Crystal  Symmetry  Case  Theory  Remark  Result  expt.
rubidium sodium zinc fluoride Rb2NaZnF6  Fm-3m  with the lattice vectors of K2NaZnF6  r2SCAN  doubtful: the average over energy may be far from the value at the Fermi level itself, and can even change the other way  density of states within about 0.2 eV of the Fermi level 0.842 states/eV per atom  -
rubidium lead zinc fluoride Rb2PbZnF6  Fm-3m  at 5 gigapascals  HSE06  -  calculated smallest direct gap 6.234 eV  -
Ca6S5Se  C2/m  -1% axial strain in the [100] direction  LDA (VWN)  -  calculated band gap 2.04 eV  -
Li2ZnSiSe2S2  C2  -  HSE06  -  calculated band gap 4.06 eV  -
lithium gallium sulfide LiGaS2  I-42d  -  evGW@r2SCAN  -  calculated band gap 5.39 eV  LiGaS2 (Pna21): band gap = 3.93 eV (300 K, optical absorption)
ordered Cs2MgPbAs1.5P0.5  Fmm2  -  PBEsol  -  density of states within about 0.4 eV of the Fermi level 0.222 states/eV per atom  -
Ag-Bi compound Ag3Bi  Pmmn  -  MACE-MPA-0 (machine-learned potential)  -  volume 21.5 Å³ per atom  -
LaIrGa3  I4mm  -  LDA  -  volume 18.9 Å³ per atom  -
iridium antimonide IrSb  P6_3/mmc  -  PBEsol  -  volume 19.3 Å³ per atom  -
strontium zinc platinum oxide SrZnPtO4  P2/m  -  DD-RSH-CAM  -  calculated band gap 4.77 eV  -
Sr2OPo  P4/nmm  +1.5% shear, axes [001] and [110]  PBEsol  -  lowest optical phonon at the zone centre (negative if imaginary) 38.95 cm⁻¹; mean electronic relative permittivity 6.082; long-wavelength refractive index (mean over directions) 2.466  -
chalcopyrite CdSnAs2  -  biaxially strained by +1.6% in the (110) plane, cell otherwise fixed  r2SCAN  -  lowest optical phonon at the zone centre (negative if imaginary) 47.34 cm⁻¹  -